| crystal | space group | measured | functional | result |
|---|---|---|---|---|
| beryllium tin fluoride Be2SnF6 | Cmmm | - | r2SCAN+rVV10, calibrated | IS (119Sn) 1.85 mm/s |
| strontium indium chloride SrIn2Cl4 | I-42d | - | r2SCAN+rVV10 | ΔHf -1.77 eV atom⁻¹ |
| Zn2Te3O8 | C2/c | band gap = 3.75 eV (single crystal, optical absorption) | HSE06 | calculated minimum direct band gap 4.83 eV; calculated E_gap with SO coupling 4.80 eV; crystal density 5.41 g/cc; energy relative to competing phases -12 meV/atom |
| Zn(SCN)2 | Fdd2 | - | r2SCAN, of the electrons alone, at long wavelengths | refraction index 1.541; birefringence magnitude 0.244 |